LDA predicts that Heusler Cu2NiSn has a formation energy of 0.07 eV/atom. Measurements on Cu2NiSn (alloy, Fm-3m) find a formation enthalpy of -56.39 kJ/mol (298 K, tin solution drop calorimetry). MACE-MPA-0 (machine-learned potential) gives orthorhombic SiGe (space group Pmm2) a formation energy of 0.02 eV/atom. PBE+U gives rhombohedral manganese vanadium lead oxide Mn4V3PbO12 (space group R-3) a formation energy of -2.17 eV/atom. vdW-DF gives PbZnSeTe (space group R3m) a formation energy of -0.42 eV/atom. PBE predicts that orthorhombic scandium strontium bismuth oxide ScSr2BiO6 (space group Imm2) has a formation energy of -2.38 eV/atom. LAK gives trigonal Mg3Bi2 (remark: doubtful: it includes the strain energy of another functional's geometry) a formation energy of -0.11 eV/atom. Measurements on it find a formation enthalpy of -126.8 kJ/mol. PBEsol predicts that tetragonal indium sodium oxide InNaO (space group P4/mmm) has a formation energy of -0.96 eV/atom. MACE-MPA-0 (machine-learned potential) predicts that trigonal hafnium zirconium titanium nitride HfZrTiN3 (space group P3m1) has a formation energy of -1.76 eV/atom. PBEsol+D3(BJ) gives orthorhombic barium calcium hydride BaCaH4 (space group Pmn2_1) (remark: doubtful: it includes the strain energy of another functional's geometry) a formation energy of -0.59 eV/atom. PBE predicts that hexagonal Hf-Mn-Pb compound HfMnPb (space group P-62c) has a formation energy of 0.19 eV/atom. PBE+D3(BJ) predicts that trigonal W2Zr2S3Se5 (space group P3m1) has a formation energy of -0.92 eV/atom. LDA predicts that orthorhombic Cu2Ta2P3Cl3 (space group Amm2) (remark: doubtful: it includes the strain energy of another functional's geometry) has a formation energy of -0.52 eV/atom. PW91 predicts that orthorhombic silver indium gallium selenide Ag2InGaSe4 (space group Ama2) has a formation energy of -0.37 eV/atom. PBE gives rhombohedral Pt-Fe-Ni compound PtFeNi2 (space group R3m) a formation energy of -0.01 eV/atom. PBE gives trigonal palladium platinum telluride PdPtTe2 (space group P-3m1) a formation energy of -0.29 eV/atom. PET-OMat-S (machine-learned potential) predicts that monoclinic titanium platinum cobalt silicide TiPt2CoSi4 (space group Pm) has a formation energy of -0.53 eV/atom. MACE-MPA-0 (machine-learned potential) gives Hf3C2 (space group P63/mmc) a formation energy of -0.77 eV/atom. PBE predicts that monoclinic Cu-Zr compound CuZr (space group Cm) has a formation energy of -0.15 eV/atom. PBE+U gives cubic potassium magnesium nickel fluoride K4MgNi3F12 (space group Im-3m) a formation energy of -2.90 eV/atom. PBEsol gives trigonal GaAlNP (space group P3m1) a formation energy of -0.54 eV/atom. PET-OMat-S (machine-learned potential) predicts that hexagonal Ni2In has a formation energy of -0.02 eV/atom. PBEsol gives Pb3SnTi2O9 (space group P4/mmm) a formation energy of -2.04 eV/atom. PBEsol predicts that hexagonal yttrium indium gallium oxide Y2InGaO6 (space group P-6m2) has a formation energy of -2.70 eV/atom. LDA predicts that orthorhombic Ti-Mo compound TiMo (space group Cmmm) has a formation energy of -0.13 eV/atom.